| formula | symmetry | system | expt. | functional | remark | result |
|---|---|---|---|---|---|---|
| hexagonal ZrScGa4 | P6/mmm | - | - | PET-OMat-S (machine-learned potential) | - | volume 17.8 Å³/atom |
| Y3RuSn3Ge2 | P-62m | - | - | HSE | - | formation energy -0.72 eV/atom |
| triclinic SnGe2C3Si2 | P1 | biaxially strained by -1.2% in the (001) plane | - | N12 | - | volume 13.7 Å³/atom |
| tetragonal ordered CoGa0.8Al0.2 | P4/mmm | under uniaxial strain of -1.5% in the [110] direction | - | r²SCAN | doubtful: the average over energy may be far from the value at the Fermi level itself, and can even change the other way | density of states within about 0.2 eV of the Fermi level 0.540 states/eV per atom |
| tetragonal CoAg2Cu2 | I4/mmm | - | - | PET-OMat-S (machine-learned potential) | without LO-TO splitting | highest zone-center phonon frequency 235 cm-1 |
| tetragonal La2CdZnSb2O2 | P-4m2 | - | - | BEEF-vdW | - | formation energy -1.76 eV/atom |
| rhombohedral Cu3Se2 | R32 | biaxially strained by +1.2% in the (0001) plane | - | GGA-PBEsol | - | calculated band gap 0.00 eV |
| TiCoNi2Ge2 | P4mm | on the lattice of TiPdNi2Ge2 | - | r²SCAN | - | density of states within about 0.2 eV of the Fermi level 0.590 states/eV per atom; spin polarisation near the Fermi level -41.19 %; shear modulus (Hill average) 53.11 GPa; Young's modulus (Hill average) 140.2 GPa; elastic constant C11 180.4 GPa; elastic constant C12 86.23 GPa |
| CaZnPH | R-3m | - | - | AM05 | - | hole mass (harmonic mean over directions) 0.254 m_e |
| MgSn2ZnTe4 | Pmm2 | - | - | r²SCAN | - | mean electron effective mass 0.29 m_e |
| ScAl3N4 | R3m | -1.5% biaxial strain in the (11-20) plane | - | r²SCAN | doubtful | mean electron effective mass 1.11 m_e |
| rhombohedral TiFeO3 | R-3c | - | TiFeO3 (R-3): formation enthalpy -1207.1 kJ/mol (298 K) | GGA-PBEsol | not the ground state | formation energy -1.93 eV/atom |
| trigonal Y2Pt3PdSn2 | P3m1 | cell parameters taken from Y2Pt3PdGa2 | - | rev-vdW-DF2 | - | density of states within about 0.2 eV of the Fermi level 0.424 states/eV per atom |
| 1T-NbS2 | - | under uniaxial strain of -2.4% in the [1-100] direction | unstrained NbS2 (P63/mmc): band gap 0 eV (a metal, no gap) | GFN1-xTB (tight binding) | - | calculated band gap 0.00 eV |
| CrIrZn4 | C2/m | - | - | PET-OMat-S (machine-learned potential) | not the ground state | shear modulus (Hill average) 65.96 GPa; Young's modulus (Hill average) 176.3 GPa; highest zone-centre vibration of the computed cell 243.9 cm⁻¹; Poisson's ratio (Hill average) 0.337; longitudinal speed of sound in a polycrystal 5.194 km/s; transverse speed of sound in a polycrystal 2.578 km/s |
| orthorhombic ErSeBr | Pmmn | - | - | HSE06+D3(BJ) | not the ground state | calculated band gap 2.99 eV |